First-principles data

compound & space group & system & expt. & functional & result \\
\hline
wurtzite AlP & P63mc & - & - & the study of doping limits (r2SCAN, against HSE06's band edges) & p-type dopability limit above the valence band edge -0.32 eV; n-type doping limit below the CBM -0.52 eV \\
WUO$_{6}$ & P$\bar{1}$, #2 & - & - & HSE06 & computed smallest valence-to-conduction band separation at the same k-point 3.41 eV \\
PbNa$_{2}$Cl$_{6}$ & P2$_{1}$/c, #14 & - & - & r2SCAN+rVV10 & magnetization M 0.00 μ_B/atom \\
Li2RhPb & F-43m & - & - & r2SCAN+rVV10 & E$_{form}$ -0.32 eV atom⁻¹ \\
PbAsF$_{9}$ & P$\bar{1}$, #2 & (001) facet & - & r2SCAN+rVV10 & electron affinity (semilocal DFT) 9.11 eV; semilocal IP 10.90 eV \\
GaAs, doped with 10^19.8 cm⁻³ Mg, grown at 1000 °C with anion share 0.6 & - & - & - & VASP (PBEsol) & log10 p (cm^-3) 19.80; acceptor ionisation energy 0.0202 eV; log₁₀ of the solute saturation concentration in cm⁻³ 19.99; chemical potential excess over saturation -0.101 eV \\
Pt$_{2}$BaK & Pmmn, #59 & (101) facet & - & PBE & E$_{surf}$ 0.39 J/m^2 \\
Be2Ga5AlI12 & P21 & - & - & HSE06 & computed bandgap 2.97 eV \\
Cl-Si(O)(O)-S-Si-Cl dimer model (applied strain: +0.5%) & - & - & - & VASP (PBE, initial state) & right-atom Si 2p core level shift 0.70 eV \\
K2Ca(CO3)2 & R-3m & - & density = 2.61 g/cm³ (buetschliite) & HSE06+D3 & computed smallest valence-to-conduction band separation at the same k-point 6.41 eV; mass density 2.68 g/cm^3; energy above the lowest-energy combination of other phases -18 meV/atom \\
rhombohedral YOF & - & - & - & r2SCAN+rVV10 & electron effective mass m* 1.37 m₀ \\
LuNaO$_{2}$ & C2/m, #12 & - & - & r2SCAN & mass density 7.48 g/cm^3; energy above the lowest-energy combination of other phases 5 meV/atom; E$_{coh}$ 5.83 eV atom⁻¹ \\
Pt3Rh/Pd/Pt(111) at +2% strain, 50 °C & - & - & - & RPBE & d-band center -1.97 eV; lowest ΔE for place exchange with the second layer -0.41 eV; energy of adsorption of CO on the surface -1.80 eV \\
SiC: 4H-SiC with 3 N added and 1 C removed, structure cfcb77 & - & - & - & r2SCAN & energy relative to the starting structure -0.99 eV \\
Er$_{8}$Li$_{2}$H$_{8}$S$_{9}$ & R$\bar{3}$m, #166 & - & - & PBEsol & E$_{form}$ -1.61 eV atom⁻¹ \\
CdGeO3 ilmenite & R-3 & - & - & HSE06 & computed bandgap 3.43 eV \\
Mg$_{2}$CuO$_{2}$F & R$\bar{3}$m, #166 & - & - & r2SCAN & bulk modulus B$_{0}$ 99 GPa \\
Ni2NbSn & Fm-3m & - & density = 9.34 g/cm³ (AlCu2Mn type, powder, X-ray density) & r2SCAN & mass density 9.40 g/cm^3; energy above the lowest-energy combination of other phases 87 meV/atom; E$_{coh}$ 4.95 eV atom⁻¹; Fermi-level density of states 0.51 per eV per atom \\
NdRhCuGe2 & Cmme & - & - & r2SCAN & E$_{form}$ -0.76 eV atom⁻¹ \\
Li$_{2}$CsH$_{3}$ & Cmcm, #63 & - & - & HSE06 & computed bandgap 4.50 eV \\
RbInO & C2/m & - & - & optB86b-vdW & mass density 4.86 g/cm^3; energy above the lowest-energy combination of other phases -3 meV/atom \\
HgPo & F-43m & - & HgPo (Fm-3m): volume = 30.52 Å³/atom (diffraction) & r2SCAN+rVV10 & mean atomic volume 38.0 A^3/atom \\
Rh3Ge/Rh(111) at −2% strain, 285 °C & - & - & - & RPBE & d-band center -1.82 eV; lowest ΔE for place exchange with the second layer 0.74 eV; energy of adsorption of CO on the surface -1.57 eV \\
lithium niobate-type TiMgO$_{3}$ & - & - & TiMgO3 (R-3): band gap = 3.7 eV (298 K) & r2SCAN & computed smallest valence-to-conduction band separation at the same k-point 4.06 eV \\
BaTa$_{2}$O$_{11}$As$_{2}$ & R32, #155 & - & - & r2SCAN & mass density 6.16 g/cm^3; energy above the lowest-energy combination of other phases 20 meV/atom; E$_{coh}$ 5.87 eV atom⁻¹ \\
Rb2CdBr6 & P21/c & - & - & r2SCAN+rVV10 & mean atomic volume 34.0 A^3/atom \\
HfEuN$_{2}$ & R$\bar{3}$m, #166 & - & - & r2SCAN & mean atomic volume 13.6 A^3/atom \\
Ta-doped WSe$_{2}$ (10^19.9 cm⁻³) grown at 1000 °C with an anion share of 0.6 & - & - & - & our DFT code (r2SCAN) & log10 p (cm^-3) 19.90; acceptor ionisation energy 0.0911 eV; chemical potential excess over saturation -0.602 eV \\
WS$_{2}$–5% MoS$_{2}$ solid solution with 10^20.46 cm⁻³ Nb doping, grown at 900 °C (anion share 0.85) & - & - & - & VASP (PBEsol) & log10 p (cm^-3) 20.46; chemical potential excess over saturation -0.263 eV \\
Be4GaSbTe4 & Imm2 & - & - & r2SCAN+rVV10 & computed bandgap 1.41 eV \\
FeNbSi & Pnma, #62 & - & - & r2SCAN & mean atomic volume 13.9 A^3/atom \\
Zn$_{4}$Au$_{4}$PdMg & R$\bar{3}$m, #166 & - & - & r2SCAN & mean atomic volume 15.6 A^3/atom \\